La2Zn4SnGe3 in P-4m2, neutral Zn vacancy (site 3 of 3), 30-atom cell / r2SCAN / N(E) within ~0.4 eV of EF 0.267 states/eV per atom
CaZrO3 in R-3 / rigid-ion Morse (force field) / V/N 13.9 Å³/atom [experiment: CaZrO3 (Pm-3m): volume = 12.99 Å³/atom (diffraction)]
CdPb5S6 in C2/m, (010) slab, 12.3 Å thin film / PBEsol / valence band maximum below the vacuum level 4.62 eV
CsIF in I4/mmm, (110) surface, 9.3 Å film / HSE12 / CBM depth below vacuum 2.48 eV
PdPt3Ca2Si4 in C222, neutral vacant Pt site (VPt) (5-fold site), supercell size: 30 atoms / SCAN+rVV10 / N(E) within ~0.4 eV of EF 0.407 states/eV per atom
TlSe-type In0.5Ga0.5Te, Ga-site Cd (CdGa), 1 out of 8 / LDA (remark: doubtful: it includes the strain energy of another functional's geometry) / substitution energy E_sub 0.04 eV
Cs4HClBr2 in P2/m, neutral vacant H site (VH), 32-atom supercell, elemental reference states / PET-OMat-S (machine-learned potential) / E_form 0.36 eV
In2AgAu7Sb2 in I4/mmm, Sb-site P (PSb), 1 out of 4 / MACE-MPA-0 (machine-learned potential) / substitution energy E_sub 0.95 eV
RhNb4Ta3 in P4/mmm, (110) slab, 6.9 Å thin film / HISS / N(E) within ~0.2 eV of EF 1.023 states/eV per atom
CuSiO3 in Pmma / r2SCAN (remark: not the ground state) / max. atomic spin moment ms 0.695 μ_B
CuZr8 in I4/mmm, (100) slab, 4.7 Å thin film / HSE06 / workfunction 3.38 eV
ZnNi2La2 in Immm / PBEsol / enthalpy of formation -0.34 eV/atom
In3Te4 in R-3m, In-site Ti (TiIn) (site 2 of 2), 1 out of 12 / r2SCAN / N(E) within ~0.4 eV of EF 0.290 states/eV per atom
GeO2 in Pna21, (010) slab, 7.2 Å thin film / r2SCAN / CBM depth below vacuum 5.25 eV
WMoIrAg in Pmm2, (010) surface, 11.2 Å film / HSE06 / calculated Eg 0.00 eV
Pt2Ni3U in Imm2 / r2SCAN / bulk modulus B0 217 GPa
AlB2-type NbB2 / HSE03 / N(E) within ~0.4 eV of EF 0.293 states/eV per atom
ThIr2Ge2 in Cmme / PBEsol / N(E) within ~0.4 eV of EF 0.509 states/eV per atom
MoCu3Te4 in P-43m / LDA / N(E) within ~0.4 eV of EF 0.709 states/eV per atom
ordered Hg0.4Zn0.6Se0.4Te0.6 in Cm, neutral antisite Hg on the Zn sublattice (HgZn) (site 3 of 3), 30-atom supercell, elemental reference states / PBEsol / E_form 0.69 eV
BaSb2 in I41/amd / PBEsol / N(E) within ~0.4 eV of EF 0.505 states/eV per atom
MoO3 in P4/nmm / r2SCAN / isotropic shear modulus μ (Hill approximation) 75.70 GPa / E_VRH 185.8 GPa / elastic constant C11 299.3 GPa / elastic constant C12 151.5 GPa / elastic constant C13 60.54 GPa / elastic constant C44 44.49 GPa
Al3Ru4W in I4/mmm / HSE06 / N(E) within ~0.2 eV of EF 0.205 states/eV per atom
Mn6Co5Ga in Cmmm / r2SCAN / N(E) within ~0.4 eV of EF 0.633 states/eV per atom / spin polarization around the Fermi energy 22.74 % / max. atomic spin moment ms 3.369 μ_B